First-principles data

formula  space group  system  experiment  functional  result
Mo2S3Se  Pmn2_1  S_Se^{0} center, 24-atom cell, μi = μi(pure element)  -  PBE+D3(BJ)  defect formation energy -0.52 eV
GeTe  -  film with its surfaces parallel to the (11-20) planes, thickness ≈ 13 Å, Pb substituted for the outermost Ge  -  GGA-PBE  calculated direct band gap 0.586 eV
orthorhombic MgSiN2  Pna21  (010) surface, 6.5 Å film  MgSiN2 (Pna21): smallest direct gap 6.35 eV (film, optical transmittance)  HSE06@PBE  calculated direct band gap 4.348 eV
neodymium nitride NdN  Fm-3m  -  saturation moment per atom 1.55 μB (NaCl type, 0 K)  GGA-PBE  net magnetization 1.49 μ_B/atom
GeSi2  P3m1  V_Ge^{0} center (site 3 of 4), 48-atom simulation cell  -  LDA  calculated gap between the highest occupied and lowest unoccupied levels 0.000 eV
Zn2SSe  R3m  -  -  PET-OMAD-S (machine-learned potential)  volume 20.8 Å^3/atom
4H-Ag  P63/mmc  (0001) surface, 11.7 Å film  Ag (Fm-3m): mean surface energy 1.14 J/m² (crystal-vapour)  SCC-DFTB (tight binding)  specific surface energy 1.08 J/m^2
Bi2TaNbO8  Pm  -  -  TPSS  me* 1.10 m₀